{"compound": "monoclinic MoTaSe4", "space_group": "Cm", "system": "biaxial ε_∥ = +2%, (100) plane", "method": "PBE+D3(BJ)", "cell volume per atom [Å3/atom]": 20.9}
{"compound": "SnSi5Ge6", "space_group": "C2", "system": "+2% biaxial strain in the (010) plane", "method": "DFT (PBE)", "cell volume per atom [Å3/atom]": 23.8}
{"compound": "orthorhombic NiCo2Fe", "space_group": "Pmmm", "method": "DFT (PBEsol)", "formation energy from the elements [eV/atom]": 0.03}
{"compound": "CuGaCr2Se6", "space_group": "R3", "method": "DFT (PBEsol)", "mean density of states in a window of roughly ±0.2 eV centred on E_F [states/eV per atom]": 0.341, "spin polarization ratio near the Fermi energy [%]": 54.34, "largest local spin magnetic moment μ_spin [μ_B]": 2.381}
{"compound": "tetragonal ScSb2S4I", "space_group": "P4/mmm", "method": "optB86b-vdW", "cell volume per atom [Å3/atom]": 31.5}
{"compound": "orthorhombic GeSe", "space_group": "Pnma", "system": "lattice parameters set to GeS values", "method": "HSE06 hybrid DFT", "computed direct gap E_g,dir [eV]": 0.771, "observed": "unstrained GeSe (orthorhombic layered, Pnma): smallest direct gap = 1.21 eV (300 K, photoreflectance)"}
{"compound": "Cu", "method": "DFT (PBE)", "cell volume per atom [Å3/atom]": 12.0, "observed": "volume = 11.60 Å³/atom (diffraction)"}
{"compound": "SnGe", "space_group": "I212121", "system": "-0.8% biaxial strain in the (001) plane", "method": "PET-OMat-S (machine-learned potential)", "energy difference ΔE with respect to the unstrained lattice [meV/atom]": 0.894, "mean in-plane normal stress in the tension-positive convention [GPa]": -0.603}
{"compound": "orthorhombic TiSiO4", "space_group": "Cmmm", "system": "+1.6% biaxial strain in (001), no Poisson relaxation", "method": "HSE06 hybrid DFT", "computed band-gap energy [eV]": 2.65}
{"compound": "hexagonal ReMoW2S8", "space_group": "P-6m2", "system": "P = 1.5 GPa", "method": "r2SCAN+D3(BJ)", "relative volume change [%]": -2.931}
{"compound": "trigonal NbTaN2", "space_group": "P3m1", "method": "PET-MAD-S 1.6 (machine-learned potential)", "minimum optical phonon frequency ω_min at the Γ point (imaginary modes negative) [cm⁻¹]": 107.1}
{"compound": "RuCoNi2", "space_group": "P-6m2", "method": "DFT (PBE)", "mean density of states in a window of roughly ±0.2 eV centred on E_F [states/eV per atom]": 1.362, "average band velocity magnitude at E_F [10⁵ m/s]": 2.525, "spin polarization ratio near the Fermi energy [%]": -34.88, "largest local spin magnetic moment μ_spin [μ_B]": 1.792}